When scandium indium yttrium nitride (Sc2InYN4) (P2/m, #10) is calculated with N12, the electron band mass is 0.27 mₑ.

When copper zinc zirconium selenide (Cu2ZnZrSe4) (I-42m, #121) is calculated with r2SCAN (remark: doubtful), the hole effective mass (harmonic mean over directions) is 1.907 mₑ.

We ran r2SCAN on Mo2Ti3Si2C7 (R3m, #160) (-0.75% biaxial strain in the (0001) plane) (remark: without LO-TO splitting) and found that its ω_max(Γ) is 816 cm-1.

Measurements on MnIr (P4/mmm) find a volume of 13.53 Å³/atom (diffraction). We ran r2SCAN on MnIr intermetallic (Pmma, #51) (remark: not the ground state; doubtful) and found that its cell volume per atom is 12 Å^3/atom.

When AlInPSb (R3m, #160) is calculated with MN12-SX (remark: doubtful), the calculated band-gap energy is 0.2 eV.

When ScIr2Ga2 (I4/mmm) (on the lattice of LaIr2Ga2) is calculated with HSE06, the DOS near E_F (about ±0.2 eV) is 0.369 states/eV per atom.

When GaLu3C2F4 (Cm, #8) is calculated with r2SCAN, the calculated smallest direct gap is 2.040 eV.

We ran r2SCAN+rVV10 on Ru2CuAl intermetallic (Fm-3m, #225) and found that its DOS near E_F (about ±0.2 eV) is 1.142 states/eV per atom and its average v_F is 3.742 10⁵ m/s.

When Zn2SeTe (R-3m, #166) is calculated with PET-OMAD-S (machine-learned potential), the bulk modulus B is 68 GPa.

When vanadium niobium molybdenum phosphide (VNbMoP3) (R3, #146) (+1.6% biaxial strain in the (0001) plane) is calculated with SevenNet-0 (machine-learned potential), the cell volume per atom is 15 Å^3/atom.

When GeSi3O8 (P-4, #81) is calculated with r2SCAN, the calculated smallest direct gap is 5.988 eV.

When NiAu2 intermetallic (I4/mmm, #139) is calculated with HSE06, the DOS near E_F (about ±0.2 eV) is 0.353 states/eV per atom and the average v_F is 7.650 10⁵ m/s.

When Cu5In intermetallic (C2/m, #12) is calculated with rev-vdW-DF2 (remark: doubtful: it includes the strain energy of another functional's geometry), the E_f is 0.1 eV per atom.

In experiments on GaN (F-43m), the Knoop hardness is 1830 kgf/mm² (zincblende). In experiments on GaN (F-43m), the Young's modulus is 293 GPa (film, Berkovich nanoindentation). In experiments on GaN (P63mc), the shear modulus is 120 GPa (isotropic average) and the Poisson's ratio is 0.18 (single crystal, 298 K). We ran PBEsol on zinc-blende GaN (F-43m) and found that its modulus of rigidity (Hill average) is 106.9 GPa, its polycrystalline Young's modulus (Hill) is 269.7 GPa, its total energy per atom referenced to the wurtzite (B4) structure is 5.84 meV atom⁻¹, its ν_VRH is 0.261 and its empirical Vickers hardness estimate is 16.14 GPa.

When calcium magnesium cadmium antimonide (Ca2Mg3CdSb4) (Cm, #8) is calculated with PBEsol, the average distance from Mg to its 4 nearest neighbors is 2.862 Å and the average distance from Cd to its 4 nearest neighbors is 2.882 Å.

When magnesium cadmium tin oxide (MgCd2SnO4) (R3m, #160) is calculated with LDA+U, the DOS near E_F (about ±0.2 eV) is 0.103 states/eV per atom.